Q: What does MACE-MPA-0+D3(BJ) (machine-learned potential) give for orthorhombic ordered Hf0.25Zr0.25Ti0.5Se2 (space group Pmm2)?
A: The atomic volume is 23.9 Å³ per atom.

Q: What does MACE-MPA-0 (machine-learned potential) give for monoclinic ordered Sn1.5Ge0.5SiN4 (space group Pm) ((100) in-plane biaxial strain of +2%)?
A: The atomic volume is 14.2 Å³ per atom.

Q: What does DFT (PBEsol) give for hexagonal Co3YB2 (space group P6/mmm)?
A: The atomic volume is 10.5 Å³ per atom.
In experiments on it, the volume is 11.11 Å³/atom (diffraction).

Task: estimate the DFT (PBE) result for orthorhombic W3Ti2 (space group Fmmm).
Answer: atomic volume 16.2 Å³ per atom

Q: What does SevenNet-l3i5+D3(BJ) (machine-learned potential) give for tetragonal ZrSrO3 (space group P4mm)?
A: The atomic volume is 14.6 Å³ per atom.
When ZrSrO3 (Pnma) is measured, the volume is 13.79 Å³/atom (diffraction).

Task: estimate the rVV10 result for tetragonal ordered Cd1.5Mg0.5SnO3 (space group P4mm).
Answer: atomic volume 16.8 Å³ per atom

Task: estimate the MACE-MPA-0 (machine-learned potential) result for HfTi3O8 (space group Cm).
Answer: atomic volume 13.0 Å³ per atom

Q: What does SevenNet-l3i5 (machine-learned potential) give for hexagonal CdSe (under 4 GPa)?
A: The atomic volume is 27.8 Å³ per atom.
In the lab, CdSe (P63mc) at ambient pressure shows a volume of 28.05 Å³/atom (diffraction).

Q: What does EAM (force field) give for rhombohedral AlCu7 (space group R-3m) ((11-20) in-plane biaxial strain of -2.4%)?
A: The atomic volume is 11.9 Å³ per atom.

Task: estimate the PW91 result for monoclinic ordered AlP0.5As0.5 (space group Cm).
Answer: atomic volume 22.1 Å³ per atom

Q: What does DFT (PBEsol) give for hexagonal CrP (space group P63/mmc)?
A: The atomic volume is 11.9 Å³ per atom.
As measured, CrP (Pnma) has a volume of 12.47 Å³/atom (diffraction).

Q: What does DFT (PBEsol) give for trigonal MoHf5C4 (space group P-3m1)?
A: The atomic volume is 14.4 Å³ per atom.